monoclinic ordered PbSe$_{0.8}$Te$_{0.2}$ (space group C2/m, no. 12) by SevenNet-0 (machine-learned potential) -> heat of formation -0.55 eV/atom
hexagonal MoSi$_2$, -1.2% (10$\bar{1}$0) biaxial strain by r2SCAN (remark: without LO-TO splitting) -> maximum zone-center phonon frequency (no LO-TO splitting) 438 1/cm [experimental value: unstrained MoSi2 (I4/mmm): highest zone-centre phonon 440 cm⁻¹ (Raman scattering)]
Al2Ge2Se3S (space group Fmm2) by HISS -> volume 22.6 A^3/atom
rhombohedral Cd2 Pb3 S2 Te3 (space group R3m, no. 160) by r2SCAN -> theoretical minimum direct band gap 0.512 eV
monoclinic ordered AuInSe$_{1.5}$S$_{0.5}$ (space group Pm, no. 6) by PBEsol+D3(BJ) (remark: doubtful: it relaxed to a cell whose proportions differ from the given one's by over 8%) -> CBM effective mass 0.26 mₑ
rhombohedral S2 Sn1 (space group R$\bar{3}$m, no. 166), -1.6% (0001) biaxial strain by rVV10 -> min. optical phonon freq. at Γ (imag. as negative) 23.89 1/cm
CsSiS3 (space group P-1), +1.5% uniaxial strain along [100], other dimensions held by r²SCAN0 -> theoretical E$_{gap}$ 4.22 eV
YScO4 (space group Cm) by PBEsol -> m$_h$* (harmonic average over directions) 1.827 mₑ, isotropic shear modulus μ (Hill approximation) 73.27 GPa, VRH Young's modulus 192.3 GPa, Voigt-Reuss-Hill Poisson ratio ν$_{VRH}$ 0.312, speed of sound (longitudinal, polycrystalline) 7.513 km s⁻¹
trigonal Bi2 Mg2 Sr1 (space group P$\bar{3}$m1, no. 164) by HSEsol -> theoretical minimum direct band gap 1.043 eV
rhombohedral H4 Lu2 Te1 (space group R$\bar{3}$m, no. 166) by ωB97X -> theoretical E$_{gap}$ 6.01 eV
rhombohedral ordered In$_{0.5}$Al$_{0.5}$P (space group R3m, no. 160), +3% (11$\bar{2}$0) biaxial strain by r²SCAN+D4 -> ε$_∞$ (isotropic average) 8.583, polarization-averaged long-wavelength refractive index 2.930 [experimental value: In0.5Al0.5P (alloy, F-43m): refractive index 2.9251 (film, at 1735.21 nm, spectroscopic ellipsometry at 1.735 µm)]
Zr4CN3 (space group P-3m1) by r2SCAN -> theoretical density 7.058 g/cm^3, mean NN distance 2.293 angstrom, a 3.210 angstrom, unit-cell edge length c 11.04 angstrom, avg. NN distance at the Zr site (6 neighbors) 2.311 angstrom
orthorhombic Mo5 Ta3 (space group Cmmm, no. 65) by PBEsol -> volume 16.1 A^3/atom
orthorhombic O2 Ti1 (space group Pna2$_1$, no. 33), uniaxial [010] strain of +1% by r2SCAN -> static dielectric constant ε$_0$ 6.8 [experimental value: unstrained O2 Ti1 (rutile, P42/mnm): static permittivity 96 (293 K, 1 kHz to 100 MHz)]
cubic ordered Al$_{0.25}$In$_{0.75}$N (space group P$\bar{4}$3m, no. 215) by r2SCAN -> heat of formation -0.43 eV/atom
tetragonal ordered Sc$_{0.25}$Ga$_{0.25}$Al$_{0.5}$N (space group P4mm, no. 99) by PET-MAD-S 1.6 (machine-learned potential) -> heat of formation -1.28 eV/atom
rhombohedral Cs1 Na1 S1 (space group R$\bar{3}$m, no. 166) by PET-OMAD-S (machine-learned potential) -> heat of formation -1.01 eV/atom
ZrRuCoAl (space group F-43m) by r2SCAN -> heat of formation -0.63 eV/atom
rhombohedral Bi$_2$Te$_3$ (space group R$\bar{3}$m, no. 166), uniaxial [1$\bar{1}$00] strain of -3.6% by r²SCAN+D3(BJ) -> theoretical minimum direct band gap 0.697 eV [experimental value: unstrained Bi2Te3 (R-3m): smallest direct gap 0.18 eV]
orthorhombic ordered InP$_{0.6}$As$_{0.4}$ (space group Imm2, no. 44) by vdW-DF3-opt2 -> heat of formation -0.19 eV/atom
monoclinic Se2 Zr1 (space group P2$_1$/m, no. 11) by PBEsol -> Debye temperature from elastic wave velocities 269.7 K
monoclinic Au1 Cs1 K1 P1 (space group P2$_1$/m, no. 11), at p = 1 GPa by PBEsol (remark: doubtful) -> static dielectric constant ε$_0$ 12.9
monoclinic ordered In$_{0.5}$Ga$_{0.25}$Al$_{0.25}$P$_{0.75}$As$_{0.25}$ (space group Cm, no. 8) by HSE06 -> volume 23.6 A^3/atom
Cs2K2OI2 (space group I4/mmm) by HLE16 -> ε$_∞$ (isotropic average) 2.399, polarization-averaged long-wavelength refractive index 1.549